Simulation summary

crystal	space group	case	method	remark	result	expt.
tetragonal Fe$_{4}$Ni$_{4}$Pt$_{5}$	I4/m	-	PET-OMat-S (machine-learned potential)	-	atomic volume 13 Å³ per atom	-
Ti4CoAl3	Cm	Ir substituting for Co, 1 in 5	hybrid DFT (HSE06)	-	energy of substitution -2.1 eV	-
tetragonal MgMnSi	P4/nmm	(100) surface plane, thickness t = 5.7 Å	hybrid DFT (HSE06)	doubtful	workfunction 4.2 eV	-
monoclinic MoO$_{5}$Zr	C2/c	N incorporated on the O sublattice (site 2 of 3), dopant: N, 5%	DFT (LDA)	-	net spin magnetization integrated over the cell 1 μ_B; maximum spin magnetic moment on a single atom 0.692 μ_B	-
Hf3Zr2S8Te2	Cm	sheet, 1 layer	HSE06+D3	-	valence band maximum below the vacuum level 5.5 eV	-
hexagonal Se$_{2}$Ti	P6$_{3}$/mmc	sheet, 3-layer stack	DFT (LDA)	-	computed bandgap 0.0 eV	Se2Ti (single layer, (1x1) normal phase, P-3m1): band gap 0.1 eV (monolayer, film, 300 K, ARPES)
rhombohedral Al$_{2}$CuNi	R3m	-	EAM (force field)	doubtful: it relaxed to a cell whose proportions differ from the given one's by over 8%	compression modulus 81 GPa	-
cinnabar-type HgSe	-	-	sX-LDA	-	computed largest gap near E$_{F}$ 1.127 eV; computed energy gap between occupied and unoccupied states 1.127 eV	HgSe (F-43m): band gap 0.0 eV (zero-gap material)
orthorhombic Au$_{2}$MnSn$_{6}$	Immm	-	optB88-vdW	-	total magnetic moment per atom 0.3 Bohr magnetons per atom	-
rhombohedral Ag$_{4}$Se$_{5}$Sn$_{2}$	R$\bar{3}$m	(10$\bar{1}$1) surface plane, thickness t = 3.6 Å	SCAN+rVV10	-	density of states N(E) averaged over approximately E$_{F}$ ± 0.2 eV 0.595 states/eV per atom	-
monoclinic Pb$_{6}$Se$_{5}$	C2/m	-	DFT (r2SCAN)	-	density of states N(E) averaged over approximately E$_{F}$ ± 0.4 eV 0.174 states/eV per atom	-
hexagonal GePdPt	P6$_{3}$mc	-	DFT (r2SCAN)	-	cell length a 4.092 angstrom; c-axis lattice parameter 6.611 angstrom	-
cubic CrH$_{6}$Sc$_{2}$	Fm$\bar{3}$m	-	DFT (r2SCAN)	-	ΔH$_{f}$ -0.5 eV/atom	-
orthorhombic GaMg$_{14}$Sn	Amm2	neutral H in an interstitial position, 32-atom supercell, referenced to the pure elements	LAK	doubtful: it includes the strain energy of another functional's geometry	formation enthalpy 0.4 eV	-
orthorhombic AuMg$_{2}$Sr	Cmcm	-	r²SCAN+SOC	-	ΔH$_{f}$ -0.5 eV/atom	-
FeRhS4	P21/c	(010) surface, 11.0 Å film	PBEsol+DMFT	-	computed bandgap 0.0 eV	-
triclinic ordered ZnS$_{0.1}$Te$_{0.9}$	P1	neutral vacancy on the Te sublattice (site 6 of 9), 40-atom supercell	hybrid DFT (HSE06)	-	average nearest-neighbor outward relaxation at the defect site -0.059 angstrom; maximum atomic displacement in the host lattice 1.349 angstrom	-
hexagonal Ga$_{3}$Zr$_{5}$	P6$_{3}$/mcm	Hf incorporated on the Zr sublattice (8-fold site), 1 in every 20 substituted	r²SCAN+SOC	-	density of states N(E) averaged over approximately E$_{F}$ ± 0.4 eV 0.848 states/eV per atom	-
rhombohedral NbTe$_{8}$Zr$_{3}$	R$\bar{3}$m	sheet, 2-layer stack	DFT (LDA)	-	computed bandgap 0.0 eV	-
monoclinic Co$_{4}$CuNi$_{2}$Pt$_{3}$	Cm	-	PET-OMat-S (machine-learned potential)	-	polycrystalline shear wave velocity 2.425 km s⁻¹; Debye characteristic temperature from elastic data 348.0 K	-
trigonal Br$_{6}$CaCsIn	P312	(11$\bar{2}$0) surface plane, thickness t = 14.4 Å	DFT (r2SCAN)	-	conduction band minimum below the vacuum level 4.1 eV	-
L10 CoNi	-	(110) surface plane, thickness t = 8.6 Å	DFT (LDA)	doubtful: it includes the strain energy of another functional's geometry	surface formation energy 3.1 J/m²	-
monoclinic F$_{3}$InTl	C2/m	(110) surface plane, thickness t = 8.4 Å	hybrid DFT (HSE06)	-	valence band maximum below the vacuum level 6.6 eV	-
RhRu	-	(10-11) film, ~9 Å thick ({20-21} of the parent hexagonal lattice), outermost Rh replaced by Pt	DFT-PBEsol	-	computed bandgap 0.0 eV	-
orthorhombic Ag$_{4}$CaP$_{2}$	Cmmm	-	DFT (LDA)	-	density of states N(E) averaged over approximately E$_{F}$ ± 0.4 eV 0.247 states/eV per atom	-
monoclinic F$_{8}$Sn$_{2}$Zr	C2/m	Au incorporated on the Sn sublattice, 1 in every 6 substituted	r²SCAN+rVV10	-	net spin magnetization integrated over the cell 1 μ_B; maximum spin magnetic moment on a single atom 0.430 μ_B	-
Zr2VC	P63/mmc	(10-10) surface, 11.1 Å film	MACE-MPA-0 (machine-learned potential)	doubtful: the cell, or its vacuum, may be too small for this result	surface formation energy 1.3 J/m²	-
NbW3CN3	Cm	Mo substituting for W (next to 1 C and 5 N), 1 in 9	DFT (r2SCAN)	-	cell length a 5.694 angstrom; b-axis length 5.801 angstrom; c-axis lattice parameter 5.773 angstrom; mean dopant–neighbour distance over the 6 closest atoms 2.222 angstrom; change in average atomic volume -0.043 %	-
Pt2PdAl	P4/mbm	Co substituting for Pt, 1 in 16	DFT-PBEsol	-	cell length a 5.309 angstrom; c-axis lattice parameter 4.099 angstrom; mean dopant–neighbour distance over the 13 closest atoms 2.752 angstrom; change in average atomic volume -0.903 %	-
monoclinic AgBr$_{4}$ClPb$_{2}$	C2/m	Bi incorporated on the Pb sublattice, 1 in every 6 substituted	DFT-PBEsol	-	energy of substitution 1.8 eV	-
rhombohedral Au$_{2}$Sr$_{3}$	R$\bar{3}$	In incorporated on the Au sublattice, 1 in every 12 substituted	DFT-PBEsol	-	density of states N(E) averaged over approximately E$_{F}$ ± 0.4 eV 0.725 states/eV per atom	-
orthorhombic Mo$_{5}$Nb$_{6}$Pt	Immm	(001) surface plane, thickness t = 6.8 Å	DFT-PBEsol	-	density of states N(E) averaged over approximately E$_{F}$ ± 0.2 eV 1.193 states/eV per atom	-